At the rSCAN level, WZrO5 in Pm, #6 (remark: doubtful: it includes the strain energy of another functional's geometry) shows a ΔEf of -2.83 eV per atom.
At the GGA-PBE level, NiAs-type CrSb (initial symmetry P63/mmc) shows a ΔEf of 0.10 eV per atom. When it is measured, the formation enthalpy is -6 kJ/mol (give or take 0.028, at 298 K, by direct synthesis calorimetry).
According to PW91, VTiHf2O8 in Cm, #8 has a ΔEf of -3.15 eV per atom.
At the SevenNet-0 (machine-learned potential) level, ZrHf2O6 in I4/mmm, #139 shows a ΔEf of -3.44 eV per atom.